Simulation summary

We ran DFT-PBEsol on MnPd4 (I4/m, #87) (remark: not the ground state) and found that its a-axis length is 6.083 angstrom, its cell length c is 3.906 angstrom, its crystallographic density Dx is 11.04 g/cc, its nearest-neighbor distance averaged over all atoms is 2.716 angstrom and its minimum atomic pair distance r_min is 2.716 angstrom.

We ran DFT (r2SCAN) on a W dopant on a Mo site in Ta7Mo (P4/mmm, #123) (1 out of 4) and found that its a-axis length is 4.639 angstrom, its cell length c is 6.579 angstrom, its average bond length at the dopant site (8 nearest neighbors) is 2.830 angstrom and its relative change in volume per atom is 0.038 %.

When Hg2Zn2S3Se (Pm, #6) is calculated with DFT (r2SCAN), the a-axis length is 6.989 angstrom, the length of lattice vector b is 4.034 angstrom and the cell length c is 7.046 angstrom.

We ran DFT (r2SCAN) on a C dopant on a N site in RbVN2 (Fd-3m, #227) (1 out of 16) (remark: doubtful: the cell's symmetry or starting geometry may have kept it from a lower structure) and found that its a-axis length is 8.268 angstrom, its average bond length at the dopant site (2 nearest neighbors) is 1.852 angstrom and its relative change in volume per atom is 0.978 %.

We ran DFT (r2SCAN) on Sc6Cu2O (P21/c, #14) and found that its a-axis length is 6.026 angstrom, its length of lattice vector b is 6.213 angstrom and its cell length c is 10.57 angstrom.

When PuBi (Fm-3m) is calculated with DFT-PBEsol (remark: not the ground state), the a-axis length is 6.303 angstrom, the crystallographic density Dx is 12.02 g/cc, the nearest-neighbor distance averaged over all atoms is 3.152 angstrom and the average distance between Bi and its 6 nearest neighbours is 3.152 angstrom. As measured, it has a = 6.35 Å (X-ray diffraction) and a density of 11.62 g/cm³ (fcc).

We ran DFT (r2SCAN) on Li substituting for Pt in Pt2B (P63/mmc) (1 in 16) and found that its a-axis length is 2.935 angstrom, its cell length c is 10.27 angstrom, its average bond length at the dopant site (3 nearest neighbors) is 2.448 angstrom and its relative change in volume per atom is -0.114 %.

When Bi substituting for Pb in PbCdSe2 (P63mc) (1 in 8) is calculated with DFT (r2SCAN), the a-axis length is 4.233 angstrom, the cell length c is 15.72 angstrom, the average bond length at the dopant site (3 nearest neighbors) is 2.774 angstrom and the relative change in volume per atom is -0.465 %.